Simulation summary

α-quartz germanium dioxide was studied in PBE, where its density equals 4.021 g/cm³, its mean distance to the nearest neighbour equals 1.780 Å, its lattice constant a equals 5.086 Å, its lattice constant c equals 5.787 Å and its shortest distance from Ge to another atom equals 1.780 Å. As measured, it has a density of 4.228 g/cm³ (α-quartz type, 298 K) and a = 4.97, c = 5.65 Å (low-quartz structure, hexagonal).
Within MACE-MPA-0 (machine-learned potential), CoCu [P-3m1] is found to have a shear modulus (Hill average) of 67.48 GPa, a Young's modulus (Hill average) of 177.3 GPa, a highest zone-centre vibration of the computed cell of 249.3 cm⁻¹ and an energy relative to the P63/mmc order of -82.02 meV/atom.
Within PBE, D022 titanium trialuminide [I4/mmm] is found to have a resistivity times mean free path, ρλ (in the basal plane) of 14.19 10⁻¹⁶ Ω m² and a resistivity times mean free path, ρλ (along c) of 14.94 10⁻¹⁶ Ω m².
Within HSE06, Cs2LiSbBr6 [Amm2] is found to have a calculated smallest direct gap of 0.932 eV.
Within mBJ, Ruddlesden-Popper strontium orthostannate [I4/mmm] (biaxially strained by -1.6% in the (110) plane) is found to have a calculated smallest direct gap of 4.989 eV. Experiment gives unstrained Sr2SnO4 (Cmce) an optical gap of 4.6 eV (roughly, at an unstated temperature, by optical absorption).
Within PBEsol, hafnium silicate [P-421m] is found to have a hole mass (harmonic mean over directions) of 2.182 m_e.
Within PBE, magnesium germanium nitride [R3m] is found to have a formation energy of -0.3 eV/atom.
TlGaBi2 [P-4m2] was studied in vdW-DF-cx (remark: doubtful), where its volume equals 29 Å³/atom.